First-principles data

DFT (LDA) predicts that Cd substituting for Hg in HgTi3 in Pm-3m (1 in 8) has a near-Fermi-level density of states (DOS, window half-width ≈ 0.4 eV) of 1.309 states/eV per atom.

PET-MAD-S 1.6 (machine-learned potential) predicts that As on the P site in MoP (molybdenum phosphide) in P3m1 (-0.8% biaxial strain in the (0001) plane, 1/18 doping) has a substitutional energy of 1.0 eV.

DFT (LDA) gives CuPt-type In0.5Ga0.5P (11-20) (8.0-Å-thick slab) an IP of 5.5 eV.

DFT-PBEsol predicts that a neutral Au vacancy in SrAu2O4 in I4_1/a (calculated in a cell of 28 atoms) has a total spin magnetic moment of the cell of 3 μ_B and a maximum local spin moment of 0.410 μ_B.

DFT-PBE predicts that Ba2AlAs (010) in Amm2 (7.6-Å-thick slab) has a calculated VBM–CBM gap of 0.0 eV.

DFT-PBEsol predicts that cotunnite (PbCl2) in Pnma has a lattice constant a of 7.539 Å, a length of lattice vector b of 4.482 Å, a unit-cell edge length c of 9.065 Å, a density of 6.030 g/cc, an average nearest-neighbor distance of 2.846 Å and a shortest interatomic contact of 2.828 Å. When PbCl2 (Pnma) is measured, a = 7.605 Å (compiled crystal data, on the paper's own axes) and the density is 5.906 g/cm³ (cotunnite (Pnmb), 299 K, X-ray diffraction).

PET-MAD-S 1.6 (machine-learned potential) gives B on the Al site (site 1 of 4) in TaTiAl8 in P2/m (1 in every 32 substituted) a substitutional energy of 1.5 eV.

DFT-PBE gives Cs2MnH5F in I4mm (remark: doubtful: the cell and its end members may not have kept one structure) a Cs2MnF6–Cs2MnH6 mixing energy (Fm-3m endmembers as reference) of -23.09 meV atom⁻¹.